Computed values

[HISS+SOC] Ti2TaMo2 [R-3m, no. 166]: theoretical energy band gap = 0.00 eV
[optB86b-vdW] α′-Ag3In: theoretical energy band gap = 0.00 eV
[r²SCAN] Ti3ZnAl2 [P4/mmm, no. 123], Si_Al, 1 in 18: ΔE_sub = -0.31 eV
[HSEsol] Nb2VMo [F-43m, no. 216], (110) slab, 6.7 Å film: theoretical energy band gap = 0.00 eV
[PBEsol] Hf5Pd3 [P4/mmm, no. 123], (110) slab, 9.1 Å film: DOS near EF (about ±0.2 eV) = 0.884 states/eV per atom
[PBEsol] HfV2P [Cmcm, no. 63], (100) slab, 5.0 Å film: surface energy σ = 2.88 J/m^2
[r²SCAN+D3(BJ)] YGaI [P-3m1]: DOS near EF (about ±0.2 eV) = 0.197 states/eV per atom
[HSE06] Au2SnSb [R3m, no. 160], (11-20) slab, 6.2 Å film: E_vac − EF = 4.53 eV
[HSE06] YScInN3 [Pmmn], (010) surface, 7.1 Å film: theoretical energy band gap = 2.24 eV
[r²SCAN] Mo3GaSe3 [P63/m, no. 176]: lattice parameter along the a axis = 8.778 Å, c-axis lattice parameter = 4.497 Å
[LDA] LaAu2Ag2 [I4/mmm, no. 139], (100) slab, 4.0 Å film: theoretical energy band gap = 0.00 eV
[HSE06] Zr2Ta3Ir [P63/mmc], (10-10) surface, 9.5 Å film: theoretical energy band gap = 0.00 eV
[PBEsol] La3AlS6 [R3, no. 146]: average volume per atom = 24.7 Å^3/atom
[LDA] Ni2SeTe2 [P-1, no. 2]: DOS near EF (about ±0.2 eV) = 0.658 states/eV per atom
[r²SCAN+rVV10] PtNb2Te6 [C2/m, no. 12]: average bond length from Nb to its 7 closest atoms = 2.843 Å
[r²SCAN] Ni2As [Fm-3m, no. 225]: DOS near EF (about ±0.2 eV) = 0.854 states/eV per atom, mean magnitude of the group velocity on the Fermi surface = 4.423 10⁵ m/s
[rMS-RPBEl] FeNiSe4 [C2/m], sheet, 2 layers: DOS near EF (about ±0.2 eV) = 0.462 states/eV per atom, spin polarisation of the electronic states near the Fermi level = -44.14 %, largest local spin magnetic moment μ_spin = 1.502 μ_B
[HSE06] thortveitite-type In2Si2O7, Li_Si, 1 in 6: theoretical largest energy gap near the Fermi level = 1.717 eV, theoretical HOMO-LUMO gap = 1.280 eV, total spin magnetic moment of the cell = 3 μ_B, largest local spin magnetic moment μ_spin = 0.776 μ_B
[r²SCAN] Mn3Cu3Se8 [R-3m]: DOS near EF (about ±0.4 eV) = 0.494 states/eV per atom, spin polarisation of the electronic states near the Fermi level = 39.53 %, largest local spin magnetic moment μ_spin = 3.661 μ_B
[PBEsol] ordered Ta0.25Nb0.75P [Cm, no. 8]: DOS near EF (about ±0.4 eV) = 0.510 states/eV per atom, formation energy referenced to the Cmcm phases of TaP and NbP = -0.633 meV/atom
[HSE06] YInO3 [P63cm], Ta substituting for Y (site 2 of 2), 1 in 6: theoretical HOMO-LUMO gap = 0.000 eV
[HSE06] In3Ga2Al2Sb7 [Cm, no. 8], Vac_Sb^{0} (site 5 of 7), 42-atom cell: theoretical HOMO-LUMO gap = 0.000 eV
[r²SCAN] PdPt2NiGe2 [P3m1], Cu substituting for Pt (next to 4 Ge, 3 Pd and 3 Pt), 1 in 12: lattice parameter along the a axis = 4.012 Å, c-axis lattice parameter = 6.436 Å, mean distance between the dopant and its 10 nearest neighbours = 2.704 Å, ΔV_atom/V_atom = -0.641 %
[WC] NaC [Immm, no. 71], (010) slab, 16.2 Å film: theoretical energy band gap = 3.03 eV
[r²SCAN+rVV10] Ba3MnN3 [P63/m], (0001) surface, 13.6 Å film: net magnetization = 0.17 Bohr magnetons per atom
[r²SCAN] galena (PbS) [Fm-3m, no. 225], Li_i^{0}, 32-atom cell, Pb-rich: ΔEf = -0.28 eV
[HSE06] L12 TiIr3 [Pm-3m, no. 221], Lu_Ti, 1 in 8: DOS near EF (about ±0.4 eV) = 0.510 states/eV per atom
[r²SCAN] Pt3Ag3Te8 [R-3m], neutral Te-on-Ag antisite (6-fold site), 28-atom cell: DOS near EF (about ±0.4 eV) = 0.438 states/eV per atom
[HSE06] orthorhombic CaGeO3 perovskite: average volume per atom = 10.3 Å^3/atom [observed: volume 10.32 Å³/atom (diffraction)]
[PBEsol] SbTaO4 [Pnna], Sn substituting for Ta, 1 in 8: ΔE_sub = 6.07 eV
[HSE06] Y2PtTe [R-3m], (10-10) surface, 10.6 Å film: DOS near EF (about ±0.2 eV) = 0.430 states/eV per atom
[HSE06+D3(BJ)] TaWS3Se [Cm, no. 8]: ΔHf = -1.04 eV per atom